C4H20Cl4CoN2O4 (P-1): theory against experiment

Volume. In the lab it is 9.86 Å³/atom (100 K, diffraction). Calculations give 9.61 Å³/atom with r²SCAN+U+rVV10.